Calculated properties

According to HSEsol, GaAl2Zr [I4/mmm, tetragonal] has a lowest optical phonon frequency at Γ (imaginary shown as negative) of 81.77 cm-1.

At the PBEsol level, AlGa4As3Sb2 [R3m, rhombohedral] ((10-10) biaxial strain, ε = -2.4%) shows an atomic volume of 24.2 Å³/atom.

When ZrO2 (P21/c) is measured, the highest zone-centre phonon is 753 cm⁻¹ (monoclinic, powder, Raman spectroscopy). At the PET-OMAD-S (machine-learned potential) level, monoclinic ZrO2 [P2_1/c, monoclinic] (remark: without LO-TO splitting) shows a top zone-centre optical mode of 725 cm-1.

At the PBEsol level, InLuYF7 [Amm2, orthorhombic] (remark: without LO-TO splitting) shows a top zone-centre optical mode of 510 cm-1.